At the GW (G0W0 from PBE) level, cubic BaZrO3 (space group Pm-3m, no. 221) (-2.4% uniaxial deformation along [110]) shows a calculated electronic band gap of 4.46 eV. When unstrained BaZrO3 (perovskite, Pm-3m) is measured, the band gap is 5.0 eV (powder, optical spectroscopy).
At the HSE06@PBE level, KLaSiS4 (space group P21/m) (-0.5% uniaxial strain along [100]) shows a calculated electronic band gap of 3.82 eV.
According to PBE0@PBE, Cs2NaAlF6 (space group Fm-3m, no. 225) has a calculated electronic band gap of 10.05 eV.
According to PBE+rVV10L, GeSb2Se2Te2 (space group R3m, no. 160) has a calculated electronic band gap of 0.00 eV.
According to DFT (PBEsol), Cs2Pb2Cl3I3 (space group P-4m2, no. 115) has a calculated electronic band gap of 1.80 eV.
According to DFT (PBEsol), InAl2P2As (space group Imm2) has a calculated electronic band gap of 1.26 eV.
According to DFT (PBE), BaCaRu2O6 (space group I-42m, no. 121) (at the lattice parameters of SrCaRu2O6) has a calculated electronic band gap of 0.00 eV.
At the HSE06@PBE level, W2SSe3 (space group P-3m1) (P-3m1 order with 5% unlike pairs) shows a calculated electronic band gap of 1.02 eV.